With r2SCAN+rVV10, we obtain for NaCd4O5 [Immm] a ρ of 7.28 g/cc, a signed distance to the hull of all other phases (positive above) of 37 meV/atom, an E_coh of 3.33 eV per atom and an electronic DOS g(E_F) of 0.36 per eV per atom.
Calculations on Al2Se2S [Imm2] with HSE yield a calculated E_gap of 3.3 eV.
Calculations on Ba3OTe2 [Pnma] with HSE yield a calculated E_gap of 2.5 eV.
Calculations on Zr2Se [P6_3/mmc] with isotropic Eliashberg theory in r2SCAN yield an isotropic Eliashberg T_c (r2SCAN, SOC-corrected where applicable) of 0.0 K.
Calculations on CdAlSbTe [R3m] (temperature: 600, bands: hse06, carriers: electrons, doping: 19) with phonons at Γ and the response to a field (r2SCAN+rVV10) yield a static permittivity entered in the AMSET transport calculation of 11.2 and an effective phonon energy for polar optical scattering of 23 meV.
Calculations on NaSmSe2 [R-3m] with r²SCAN yield a lattice contribution to the thermal conductivity along a at 300 K (Boltzmann transport, r2SCAN functional) of 4.10 W m⁻¹ K⁻¹, a phonon thermal conductivity along b at 300 K from r²SCAN Boltzmann transport calculations of 4.10 W m⁻¹ K⁻¹, a c-axis phonon thermal conductivity κ_ph at T = 300 K (Boltzmann transport equation, r²SCAN meta-GGA) of 1.31 W m⁻¹ K⁻¹, a MFP below which phonons contribute 50% of κ_lat at 300 K (r²SCAN, BTE) of 17.6 nm, an isotope-pure κ_ph at T = 300 K, averaged over directions (BTE, r2SCAN) of 3.27 W m⁻¹ K⁻¹ and a Γ_4ph/Γ_total of heat-carrying phonons at 300 K (r2SCAN, BTE) of 13.0 %.
With r²SCAN, we obtain for RbSc3Se4(0001) surface [P6_3/mmc] a vacuum work function of 2.1 eV.
With r²SCAN, we obtain for Cu2HfIn [Fm-3m] a width of the photon-energy interval showing hyperbolic behaviour of 0.00 eV, a chroma √(a*² + b*²) of 9, a L* value of 74, a CIELAB a* of 7, a b* color value (+ yellow, − blue) of 6 and a minimum plasma frequency over polarization directions of 5.59 eV.
With r²SCAN, we obtain for Rb2Au3Pb [Pmma] an intrinsic resistivity at 300 K of 101 μΩ cm.
With r²SCAN, we obtain for VMoB2 [Amm2] a volume per atom of 10 Å3/atom.
With r²SCAN, we obtain for Cs2Ca2Be3F12 [P2_13] a volume per atom of 16 Å3/atom. In experiments on it, the volume is 15.99 Å³/atom (diffraction).
Calculations on Sn3MoO6 [C2/c] with r2SCAN+rVV10 yield a ρ of 5.60 g/cc, a signed distance to the hull of all other phases (positive above) of 109 meV/atom and an E_coh of 5.06 eV per atom.
Calculations on Ba2TiS4 [Pnma] with r2SCAN+rVV10 yield a bulk modulus K of 39 GPa.
With r²SCAN, we obtain for CuGaSnS4 [I-4] a bulk modulus K of 45 GPa.
With r²SCAN, we obtain for delta-Ni3Sb(110) surface (treated as non-magnetic) a surface energy γ of 1.0 J m-2.
Calculations on GdBiTe3 [R3m] with r²SCAN yield a ρ of 6.88 g/cc, a signed distance to the hull of all other phases (positive above) of 31 meV/atom and an E_coh of 3.56 eV per atom.
With r²SCAN, we obtain for Ag2HgSiS4 [I-42m] an ω_log (r2SCAN, 0.1 holes/atom) of 8.3 meV.
Calculations on TiAs (titanium arsenide) [P6_3/mmc] with r2SCAN with spin-orbit coupling yield an electronic band gap (r2SCAN meta-GGA, SOC included) of 0.00 eV.
With HSE, we obtain for Sr5Ta4O15 [P-3m1] a calculated E_g^dir of 4.61 eV, a calculated E_gap with SO coupling of 4.47 eV, a ρ of 7.27 g/cc and a signed distance to the hull of all other phases (positive above) of 15 meV/atom. When Sr5Ta4O15 (P-3m1) is measured, the band gap is 4.75 eV (powder) and the band gap is 4.75 eV (hexagonal, powder).
With r²SCAN, we obtain for Fe3InGe2 [P6/mmm] a magnetization M of 0.0 μB/atom.
Calculations on the (211) surface of Rh5Pt4 [I4/mmm] with r²SCAN yield a surface energy γ of 2.2 J m-2.
With r2SCAN+rVV10, we obtain for indium antimonide-IV(100) surface [Cmcm] a surface energy γ of 0.5 J m-2.
With r²SCAN, we obtain for monoclinic zinc diarsenide an elastic shear modulus of 35 GPa and a Young modulus of 87 GPa.
Calculations on Li2BaSiTe4 [I-42m] with Boltzmann equation in r2SCAN yield a r2SCAN BTE coherent share of κ_lat at 300 K of 3.74 %, a κ_L,max/κ_L,min at 300 K (r2SCAN, BTE) of 1.31, a lattice thermal conductivity along the least conductive direction at 300 K (r2SCAN) of 1.60 W m⁻¹ K⁻¹, an average relative linewidth ⟨Γ/ω⟩ at 300 K from the r2SCAN phonon Boltzmann equation of 2.55 % and a direction-averaged lattice contribution to the thermal conductivity at 300 K from Boltzmann transport theory at the r2SCAN level of 1.93 W m⁻¹ K⁻¹.
With PBEsol+U, on the structure from r2SCAN, of the electrons alone, at long wavelengths, we obtain for Ca3Mo2O7 [Cmc21] an optical anisotropy Δn of 0.258 and a n of 2.417.
Calculations on SnP2Se6 [R3] with phonons at Γ and the response to a field (r2SCAN+rVV10) yield a static permittivity entered in the AMSET transport calculation of 12.0 and an effective phonon energy for polar optical scattering of 19 meV.
With r2SCAN with the coupling to phonons, we obtain for Mg3ZnN [Pm-3m] a γ (r2SCAN, with SOC correction if any) of 5.22 mJ/(mol K²).
With a fit to the RPA's screening (on r2SCAN's bands), we obtain for In2SiTe6 [C2/c] an inverse screening length of 1.09 Å⁻¹.
Calculations on Ti3Ge2 [P4/mbm] with GGA-PBEsol yield a bulk modulus K of 144 GPa.
With r²SCAN, we obtain for YPd2Ge [Pnma] an E_f of -0.9 eV per atom.
With r2SCAN+rVV10 with independent particles and HSE06's gap, at 1550 nm, we obtain for Cu2ZnSiS4 (copper zinc silicon sulfide) [Pmn2_1] (gap: HSE06, wavelength: 1550, thickness: 500) a sub-direct-gap refractive index n(1550 nm) of 2.52 and a birefringence at 1550 nm (if below the direct band gap) of 0.077.
With strained cells' stresses (r2SCAN+rVV10), we obtain for TaI4 (tantalum tetraiodide) [C2/m] a longitudinal modulus used as AMSET input of 31 GPa.